We ran r²SCANh on rhombohedral Ba4N2HI in R-3m, rhombohedral (+1.5% uniaxial strain along [0001]) and found that its calculated band gap is 2.00 eV.
We ran r2SCAN meta-GGA on monoclinic ordered Sr2.5Ca0.5Ag2Zn in C2/m, monoclinic (at 2 GPa) and found that its density of states within about 0.4 eV of the Fermi level is 0.705 states/eV per atom.
We ran AM05 on monoclinic BAl4Sb5 in Cm, monoclinic and found that its formation energy is 0.09 eV per atom.
When orthorhombic BaCu2GeSe4 in I222, orthorhombic is calculated with DFT (PBEsol), the lowest optical phonon at the zone centre (negative if imaginary) is -37.43 cm⁻¹.
When FeCoNi2 in P4/mmm is calculated with r2SCAN meta-GGA, the formation energy is -0.11 eV per atom.
We ran r2SCAN meta-GGA on GaAl2B2N5 in Imm2 (remark: without LO-TO splitting) and found that its highest zone-center phonon is 999 cm⁻¹.
When cubic Zr4C3N in Pm-3m, cubic is calculated with DFT-LDA, the formation energy is -1.29 eV per atom.
When BaSrFe4P2As2 in Amm2 is calculated with DFT-LDA, the calculated band gap is 0.00 eV.
When tetragonal Sc3AgGa2 in P4/mmm, tetragonal is calculated with optPBE-vdW, the volume is 19.4 Å³ per atom.
We ran r2SCAN meta-GGA on cubic NbRhPb in F-43m, cubic (remark: without LO-TO splitting) and found that its highest zone-center phonon is 206 cm⁻¹.
When rock-salt HfN in Fm-3m (+1% biaxial strain in the (111) plane) is calculated with HSE06 hybrid DFT, the volume is 11.7 Å³ per atom. Measurements on unstrained HfN (Fm-3m) find a volume of 11.53 Å³/atom (diffraction).
When trigonal SrLaAg2Ge2 in P-3m1, trigonal is calculated with MS-PBEl, the density of states within about 0.2 eV of the Fermi level is 0.476 states/eV per atom.
We ran DFT (PBEsol) on hexagonal CaZn2O3 in P63mc, hexagonal (remark: doubtful) and found that its static dielectric constant is 9.8.
When BaTi2P2 in I4/mmm is calculated with SOGGA11, the formation energy is -1.18 eV per atom.
We ran MACE-MPA-0 (machine-learned potential) on rhombohedral Pb4HgS3Se2 in R3m, rhombohedral (remark: without LO-TO splitting) and found that its highest zone-center phonon is 239 cm⁻¹.
When trigonal LiYS2 in P3m1, trigonal is calculated with r2SCAN meta-GGA, the volume is 22.3 Å³ per atom.